optB88-vdW predicts that CdBi5 (space group P-62m) (at 6 GPa) has a volume per atom of 29.1 Å^3/atom.
In the lab, unstrained As2Se3 (C2/m) shows a volume of 23.13 Å³/atom (diffraction). PET-OMat-S+D3(BJ) (machine-learned potential) predicts that As2Se3 (space group C2/m) (-2% isotropic strain within the (100) plane) has a volume per atom of 22.7 Å^3/atom.
GFN1-xTB (tight binding) predicts that SnSi3CGe3 (space group Cm) (+1.5% isotropic strain within the (010) plane) has a volume per atom of 20.7 Å^3/atom.
rigid-ion Morse (force field) gives Si3GeO8 (space group C2) a volume per atom of 14.5 Å^3/atom.
DFT-PBE predicts that Pb6SeS5 (space group C2/m) (remark: doubtful) has a conduction-band effective mass of 0.15 m₀.
GW (G0W0@PBE) predicts that InTaO4 (space group Cmmm) has a theoretical Eg of 3.78 eV.
DFT-r2SCAN predicts that ZrVC2 (space group C2/m) has a volume per atom of 11.0 Å^3/atom.
TPSS gives ordered Cd0.5Zn0.5Al2O4 (space group F-43m) a volume per atom of 10.2 Å^3/atom.
DFT-PBEsol gives MnFeCo2Ni4 (space group C2/m) a volume per atom of 10.6 Å^3/atom.
SevenNet-0 (machine-learned potential) gives MnFePt6 (space group P4/mmm) a lowest zone-centre optic mode frequency (negative when imaginary) of 57.48 cm^-1.
In the lab, SnO2 (tetragonal, P42/mnm) shows a density of 6950 kg/m³, or 6.95 g/cm³ (293 K). DFT-PBE predicts that anatase-type SnO2 (space group I41/amd) has a density ρ of 5.863 g/cm3, a mean NN distance of 2.087 Å, a cell length a of 4.056 Å, a c-axis lattice parameter of 10.38 Å and a min. NN distance for Sn of 2.087 Å.
PET-MAD-S 1.6 (machine-learned potential) gives ordered MgBr1.5I0.5 (space group P-6m2) a volume per atom of 33.0 Å^3/atom.
In the lab, Si0.5Ge0.5 (diamond-type random alloy, Fd-3m) shows a highest zone-centre phonon of 490 cm⁻¹ (film, 300 K, Raman scattering). DFT-PBEsol predicts that ordered Si0.5Ge0.5 (space group Pmma) (+3% isotropic strain within the (010) plane) (remark: without LO-TO splitting) has a maximum zone-center phonon frequency (no LO-TO splitting) of 439 cm^-1.
HSE06@PBE predicts that ordered CdS0.5Se0.5 (space group P3m1) (+1% isotropic strain within the (0001) plane) has a theoretical direct gap Eg,dir of 1.460 eV.
DFT-PBEsol predicts that Nb3Cr3C4 (space group P4mm) (P = 2.5 GPa) (remark: doubtful) has a N(E) within ~0.2 eV of EF of 0.627 states/eV per atom, a degree of spin polarisation around EF of 21.83 % and a max. atomic spin moment ms of 1.356 μB.
DFT-PBEsol predicts that ZrNbO4 (space group P4/mmm) has a heat of formation of -2.98 eV atom⁻¹.
HSE06+D3(BJ)-ATM gives HfZrO4 (space group I-4m2) (+3% shear strain between [110] and [001]) a theoretical Eg of 5.73 eV.
CHGNet 0.3.0 (machine-learned potential) gives NbC (space group P63/mmc) (remark: without LO-TO splitting) a maximum zone-center phonon frequency (no LO-TO splitting) of 571 cm^-1.
DFT-PBEsol predicts that Sr2PNbO6 (space group P4/mmm) has a heat of formation of -2.50 eV atom⁻¹.
DFT-r2SCAN gives HfZr2N3 (space group C2/m) (-1% uniaxial strain along [001]) a maximum distance from Zr to its first-shell neighbors of 2.330 Å and a mean transverse normal strain of 0.274 %.
DFT-PBEsol predicts that RuIrCo2 (space group C2/m) (ε_[010] = +1.6%, uniaxial) has a net magnetization of 0.66 Bohr magnetons per atom.
DFT-PBEsol predicts that ordered MnS0.5Se0.5 (space group C2/m) (ε_[001] = +0.8%, uniaxial) has a maximum distance from S to its first-shell neighbors of 2.553 Å and a mean transverse normal strain of -0.224 %.
PET-MAD-S 1.6 (machine-learned potential) predicts that WMo2N3 (space group P-3m1) has a lowest zone-centre optic mode frequency (negative when imaginary) of 72.57 cm^-1.
r²SCAN+rVV10 predicts that Zr2W2C3 (space group R3m) has a N(E) within ~0.2 eV of EF of 0.414 states/eV per atom.